Computed values

Co3Te8 (R-3, #148) by r2SCAN meta-GGA -> volume 23.5 Å³/atom
CeCr(BO3)2 (R-3) by r2SCAN+U (on a learned potential's structures, which DFT didn't relax again where its forces were small, with any size correction from that potential's own relaxations) -> migration barrier for interstitial Cu along the easiest path 0.117 eV
Ba3Ga2N4 (Pnna, #52) by HSE06 hybrid DFT -> calculated least direct gap 2.77 eV, calculated band gap with spin-orbit coupling 2.65 eV, density 6.19 g/cm³, energy above competing phases -21 meV/atom; vs measured: density = 6.148 g/cm³ (orthorhombic, calculated from X-ray cell)
Mn2Fe3Al4 (P-3m1, #164), (10-12)-oriented surface by r2SCAN meta-GGA -> work function 4.29 eV
BiSbS3 (Pnma, #62), (301)-oriented surface by r2SCAN+rVV10 (remark: perhaps lowered by a distortion) -> surface energy 0.33 J/m2
Ti6AlC4 (Pmma, #51) by r2SCAN meta-GGA -> volume 12.4 Å³/atom
α-Cr5Al8 by r2SCAN meta-GGA -> largest atomic moment 2.87 μB, magnetisation 0.11 T, size of the spin polarisation at Fermi level 19 %
tetragonal WSi2, (001)-oriented surface by r2SCAN meta-GGA -> adsorption energy of whole CO2 in r2SCAN -0.99 eV
BaNiZn2 (Cmcm), (010) surface, no spin by r2SCAN meta-GGA -> work function 1.94 eV
B2 CaCd (Pm-3m, #221) by r2SCAN meta-GGA -> density 4.56 g/cm³, energy above competing phases -41 meV/atom, cohesive energy 1.96 eV/atom, states at Fermi level 0.59 per eV per atom
Nd2O2S (P-3m1, #164) by r2SCAN meta-GGA -> volume 18.7 Å³/atom; vs measured: volume = 18.31 Å³/atom (diffraction)
CaLaIn (P63/mmc, #194), (11-23)-oriented surface by r2SCAN meta-GGA -> work function 2.94 eV
Ta2Cr3Si (P63/mmc, #194) by DFT (PBEsol) -> bulk modulus 257 GPa
LiNd(SeO4)2 (P-1, #2) by r2SCAN meta-GGA (remark: 4f levels left out) -> calculated band gap 4.49 eV
Nd2SbO2 (I4/mmm, #139) by r2SCAN meta-GGA -> volume 21.9 Å³/atom
Pd7In (I4/mmm, #139), Mg in an interstitial position by r2SCAN meta-GGA (remark: with the framework broken) -> binding energy of one added Mg atom -1.35 eV
Cs2Rh3S6 (C2/m, #12) by r2SCAN meta-GGA -> bulk modulus 54 GPa
Ga2SiSe (I-42d, #122) by HSE06 hybrid DFT -> net magnetic moment 0.00 μB/atom
La3AgSnS7 (P63) by HSE06 hybrid DFT -> calculated band gap 2.97 eV
Ni13Pd2 (P-1, #2) by r2SCAN meta-GGA -> net magnetic moment 0.68 μB/atom
Hf4O (Cmce), (041) surface by r2SCAN+rVV10 -> work function 4.00 eV
Y2Cu2Ag (Cmmm, #65), (061)-oriented surface by r2SCAN meta-GGA -> work function 3.44 eV
Li3Ir (Fm-3m, #225) by r2SCAN meta-GGA -> net magnetic moment 0.00 μB/atom
Ti3NbC (C2/m), interstitial Al by r2SCAN meta-GGA (remark: with one Nb atom pushed out of its site, with the framework broken) -> binding energy of one added Al atom -1.00 eV
IrZn16Sn15As24N8 (P1, #1) by r2SCAN meta-GGA -> density 5.96 g/cm³, energy above competing phases 123 meV/atom, cohesive energy 3.03 eV/atom, states at Fermi level 0.07 per eV per atom
ZrTaNi6 (P-6m2, #187), (20-21)-oriented surface, spin-restricted by r2SCAN meta-GGA -> surface energy 2.47 J/m2
In2AsP (P-4m2, #115), (112)-oriented surface by r2SCAN+rVV10 -> surface energy 0.76 J/m2
MoNiP2 (P63/mmc, #194), (10-13)-oriented surface by r2SCAN meta-GGA (remark: on (10−13), with the saddle 0.11 eV below the gas) -> barrier to splitting gaseous H2 in r2SCAN 0 eV
Li6Zn3(BO3)4 (P-1, #2) by r2SCAN meta-GGA -> formation energy -2.31 eV/atom
HfTi3 (P63/mmc, #194) by DFT (PBEsol) -> shear modulus 45 GPa, Young's modulus 121 GPa
Cs2BeF4 (Pnma, #62), (010)-oriented surface by band alignment in G0W0 (on r2SCAN's bands) -> ionisation energy by G0W0 10.58 eV, electron affinity by G0W0 -0.98 eV
In2GeTe (I-42d, #122) by HSEsol -> net magnetic moment 0.00 μB/atom